DFT (r2SCAN) predicts that LaN6NbTa2 in P212121 has an enthalpy of formation of -1.34 eV/atom.

DFT (r2SCAN) predicts that MgAu in I41/amd has a volume per atom of 17.4 Å³ per atom. Experimentally, MgAu (Pm-3m) has a volume of 17.31 Å³/atom (diffraction).

DFT (r2SCAN) gives AuCa in Cmcm a shear modulus of 20 GPa and an elastic modulus of 53 GPa.

r2SCAN+U+rVV10 gives BiNi2TiO6 in R-3 a maximum local magnetic moment of 1.70 μB, a magnetisation μ0M of 0.00 T and an energy advantage of parallel spin alignment over the best alternative arrangement of -25 meV per magnetic atom.

r2SCAN+U+rVV10 gives AlF7Zr in C2/m (no spin) an enthalpy of formation of -3.95 eV/atom.

r2SCAN+rVV10 gives AsPd2 in Cmc21 an enthalpy of formation of -0.39 eV/atom.

r2SCAN+rVV10 predicts that Br8GeSb in C2 has an enthalpy of formation of -0.58 eV/atom.

r2SCAN+rVV10 gives CsF5Ti in Pnma a shear modulus of 10 GPa and an elastic modulus of 27 GPa.

r2SCAN+rVV10 predicts that Au3Mn2 in I4/mmm has an enthalpy of formation of -0.32 eV/atom.

DFT (r2SCAN) gives Ti24W32C39 in R3m an enthalpy of formation of -0.56 eV/atom.

DFT (r2SCAN) gives Au2O3 in Immm (no spin) a calculated density of 10.05 g/cm^3 and a cohesion energy of 3.14 eV/atom. When Au2O3 (Fdd2) is measured, the density is 11.33 g/cm³.

hybrid DFT (HSE06) predicts that Th2GeTe in R-3m has a calculated energy gap of 0.00 eV.

DFT (r2SCAN) predicts that CoIn9Pd5 in P31m has a maximum local magnetic moment of 1.02 μB, a magnetisation μ0M of 0.00 T, an unsigned degree of spin polarisation at EF of 0.00 % and an energy advantage of parallel spin alignment over the best alternative arrangement of -13 meV per magnetic atom.

G0W0@HSE06 with spin-orbit coupling predicts that As8Ga6HgSn in F-43m (start: HSE06) has a G0W0 class margin of 0.15 eV, an E_inv (G0W0, negative for inverted bands) of 0.15 eV and a lasting inversion energy E_inv at the G_0W_0 level of 0.15 eV.

DFT (r2SCAN) gives LaN2Sc in P4/nmm a calculated density of 5.62 g/cm^3 and a cohesion energy of 6.08 eV/atom.

DFT (r2SCAN) gives CoPdGe in Pnma a bulk modulus K of 172 GPa.

r2SCAN+U+rVV10 predicts that AuCl6V in P-1 (remark: the magnetic order is undecided) has a maximum local magnetic moment of 1.75 μB, a magnetisation μ0M of 0.11 T and an energy advantage of parallel spin alignment over the best alternative arrangement of 0.0 meV per magnetic atom.

DFT (r2SCAN) gives O5TiZn3 in Pc an enthalpy of formation of -2.18 eV/atom.

DFT (r2SCAN) gives FeInO3 in C2/m an enthalpy of formation of -1.74 eV/atom.

DFT (r2SCAN) predicts that the (001) surface plane of TiAl3-type Pt3Ta has a work function Φ of 4.63 eV.

DFT-PBEsol predicts that Mn2FeGa7N10 in P-4m2 has a bulk modulus K of 199 GPa.

DFT (r2SCAN) gives InBH4 in Cmcm a maximum mass loss as H2 of 3.11 %.

DFT (r2SCAN) predicts that FeNi2Au in Cmcm has an E_hull (compound itself excluded from the hull) of 20 meV atom⁻¹ and an electronic density of states at the Fermi level N(EF) of 0.53 per eV per atom.

hybrid DFT (HSE06) gives Ag6O9Se2 in Fm-3m a magnetic moment of 0.00 μB per atom.

DFT (r2SCAN) gives C2FIn3 in P-1 a volume per atom of 19.3 Å³ per atom.

rev-vdW-DF2 gives hafnium(IV) telluride in R-3m an enthalpy of formation of -0.80 eV/atom.

r2SCAN+U predicts that MgO4Ti2 in I41/a has a net magnetic moment per magnetic atom with unconstrained spin directions of 0.00 μB.

hybrid DFT (HSE06) predicts that CaMn3O4 in Pmn21 has a calculated direct band gap of 2.24 eV.

r2SCAN+U gives LaCu2O4 in C2/c (remark: the magnetic order is undecided) a magnetic moment of 0.14 μB per atom.

DFT (r2SCAN) predicts that SrHf2O5 in Immm has a calculated density of 8.34 g/cm^3, an E_hull (compound itself excluded from the hull) of 182 meV atom⁻¹ and a cohesion energy of 7.12 eV/atom.

DFT-PBEsol gives the (110) surface of BiPt3O4 in Pm-3n (remark: perhaps lowered by a distortion) a specific surface energy of 0.49 J/m2.

DFT (r2SCAN) gives the (11-20) surface plane of BeFe14Th3 in P-62m a specific surface energy of 1.85 J/m2.